Calculated properties

We ran DFT (PBEsol) on cubic Ba₂ZrTiO₆ [Fm3̄m, #225] (-2.4% uniaxial strain along [001]) and found that its mass per unit volume is 6.320 g/cc, its average nearest-neighbor distance is 2.153 Å, its shortest Ti nearest-neighbour distance is 1.925 Å, its distance from titanium to the furthest atom in its first coordination sphere is 1.996 Å and its average strain perpendicular to the loading direction is 0.599 %.
When monoclinic Y₄S₅O [Cm, #8] is calculated with MACE-MPA-0+D3(BJ) (machine-learned potential), the mean atomic volume is 21.5 Å³ per atom.
When fcc Au is calculated with revTPSS, the mean atomic volume is 17.0 Å³ per atom. Experimentally, it has a volume of 16.88 Å³/atom (293 K, diffraction).
We ran rVV10 on orthorhombic Ga₂AlB₂N₅ [Imm2, #44] and found that its lowest optical-branch frequency at the BZ center (negative for an imaginary mode) is 151.8 cm^-1.
We ran SCAN on monoclinic Hf₂NbTi₃C₆ [C2/m, #12] (-1.2% biaxial strain in the (001) plane) and found that its electronic density of states near the Fermi level (within about 0.4 eV) is 0.187 states/eV per atom.
We ran DFT (PBEsol) on MnZnSe2 [P3m1] (-2.4% biaxial strain in the (11-20) plane) and found that its mean atomic volume is 23.0 Å³ per atom.
When a sheet of Pb₂Sn₂I₇Br (+4% biaxial strain in its plane) is calculated with DFT (PBE) (remark: doubtful), the IP is 6.24 eV.
We ran PET-OMAD-S (machine-learned potential) on monoclinic Ti₃MoSi₄ [Pm, #6] and found that its formation energy from the elements is -0.74 eV/atom.
When Pd3Ni5 [Pm] is calculated with DFT (PBEsol), the unit-cell edge length a is 4.481 Å, the lattice constant b is 2.614 Å, the c-axis lattice parameter is 8.335 Å, the mass per unit volume is 10.42 g/cc, the average nearest-neighbor distance is 2.479 Å and the β (conventional cell) is 90.29 deg.
We ran DFT (PBEsol) on rhombohedral Co₂CuAl₂ [R3̄m, #166] (-3.6% biaxial strain in the (0001) plane) and found that its magnetic moment is 0.38 Bohr magnetons per atom.
When orthorhombic Li₆Cl₅I [Cmmm, #65] is calculated with DFT (PBEsol), the formation energy from the elements is -1.76 eV/atom.
We ran DFT (PBEsol) on tetragonal GeBiSbTe₄ [I4̄m2, #119] and found that its unit-cell edge length a is 6.080 Å, its c-axis lattice parameter is 11.91 Å, its mass per unit volume is 6.889 g/cc and its average nearest-neighbor distance is 2.990 Å.
When monoclinic SiSn [P2/c, #13] is calculated with optB88-vdW, the electronic density of states near the Fermi level (within about 0.2 eV) is 0.454 states/eV per atom and the average v_F is 9.108 10⁵ m/s.
We ran CHGNet 0.3.0 (machine-learned potential) on cubic perovskite BaTiO₃ (-3% biaxial strain in the (110) plane) and found that its strain energy E_s is 24.20 meV atom⁻¹ and its mean biaxial stress (tension positive) is -10.29 GPa.
We ran DFT-LDA on orthorhombic HfSi₂O₆ [C222, #21] and found that its conduction-band effective mass is 0.57 m_0.
When tetragonal Pb₃SnTi₂O₉ [P4mm, #99] (-1.5% biaxial strain in the (001) plane, other dimensions held) is calculated with DFT (PBEsol), the theoretical E_g^dir is 2.093 eV.
We ran DFT (PBEsol) on In5NP3As [Imm2] and found that its mean atomic volume is 23.6 Å³ per atom.
When orthorhombic Ta₂Ni₃P₄ [Cmce, #64] is calculated with DFT (PBE), the maximum local spin moment is 0.000 Bohr magnetons.
When trigonal Co₂NiSi₆ [P3̄m1, #164] (-1.5% biaxial strain in the (0001) plane) is calculated with DFT (PBEsol), the electronic density of states near the Fermi level (within about 0.2 eV) is 0.213 states/eV per atom, the strain energy E_s is 7.313 meV atom⁻¹ and the mean biaxial stress (tension positive) is -6.417 GPa.
When HfZr3O8 [P-42m] (-1% biaxial strain in the (001) plane) is calculated with DFT-LDA, the strain energy E_s is 3.991 meV atom⁻¹ and the mean biaxial stress (tension positive) is -6.027 GPa.
We ran HSE06@PBE on monoclinic NaAgLi₂H₈N₄ [C2, #5] (+2.4% uniaxial strain along [001]) and found that its theoretical E_g^dir is 4.115 eV.
When CsO3Cl [Pnma] is calculated with DFT (PBEsol) (remark: doubtful), the unit-cell edge length a is 14.27 Å.
We ran PET-MAD-S 1.6 (machine-learned potential) on cubic RbMgF₃ (remark: without LO-TO splitting) and found that its highest phonon wavenumber at q = 0 (without LO–TO splitting) is 409 cm^-1.
When rhombohedral NbSSe [R3m, #160] (+1.6% biaxial strain in the (0001) plane, other dimensions held) is calculated with r2SCAN meta-GGA, the electronic density of states near the Fermi level (within about 0.2 eV) is 0.911 states/eV per atom and the average v_F is 2.220 10⁵ m/s.